DFT results

According to TM, ZnAsP (space group P3m1) (on the lattice of ZnSbP) (remark: doubtful: the cell isn't fully relaxed) has a theoretical VBM–CBM gap of 0.0 eV.
At the PET-OMat-S (machine-learned potential) level, Ni5GaAs (space group P4/mmm) shows an elastic constant C44 of 100.5 GPa, a VRH Poisson's ratio of 0.321, a longitudinal sound velocity vl (polycrystalline) of 5.559 km s⁻¹, a transverse sound velocity vt of the polycrystalline aggregate of 2.857 km s⁻¹ and an elastic Debye temperature θD of 413.2 K.
According to DFT (PBEsol), tetragonal MnPt₂ (space group I4₁/amd, no. 141) has an average DOS within approximately ±0.4 eV of the Fermi level of 0.677 states/eV per atom and a largest atomic spin magnetic moment of 3.593 μ_B.
At the AM05 level, monoclinic CoPt₃ (space group C2/m, no. 12) (↑↓↑↓ spin order) shows a magnetic moment of 0.0 Bohr magnetons per atom. As measured, Co0.25Pt0.75 (Pm-3m) has a saturation moment per atom of 0.7 μB.
According to rev-vdW-DF2, monoclinic Se₃S (space group C2, no. 5) (C2 atomic arrangement with 0% mixed pairs) has an atomic volume of 27 Å3/atom.
At the M11-L level, A15 trimolybdenum silicide (space group Pm3̄n, no. 223) (under uniaxial strain of -4.5% in the [001] direction) (remark: doubtful) shows an average DOS within approximately ±0.2 eV of the Fermi level of 0.436 states/eV per atom.
According to TASK, CS14 (space group R-3m) (at 1 GPa) has a theoretical smallest valence-to-conduction band gap at the same k-point of 3.248 eV.
At the DFT-LDA level, CrWPt6 (space group P-6m2) shows a magnetic moment of 0.3 Bohr magnetons per atom.
At the HSE12s level, cubic MnIrCoSn (space group F4̄3m, no. 216) shows a B0 of 145 GPa.
At the DFT (PBEsol) level, trigonal Mg₂CdZnS₄ (space group P3m1, no. 156) (P3m1 atomic arrangement with 40% mixed pairs) shows a configurational energy relative to the ordered P3m1 structure containing 20% unlike pairs of 0.719 meV/atom.
According to DFT (PBEsol), cubic IrSbTe (space group P2₁3, no. 198) (biaxially strained by +2% in the (111) plane) (remark: doubtful: two programs disagree under PBEsol) has a total energy per atom referenced to zero strain of 13.14 meV/atom.
At the DFT-LDA level, tetragonal Fe₄Co₅ (space group I4/mmm, no. 139) shows an average DOS within approximately ±0.2 eV of the Fermi level of 1.059 states/eV per atom, a spin polarisation in the vicinity of the Fermi level of -72.33 % and a largest atomic spin magnetic moment of 2.594 μ_B.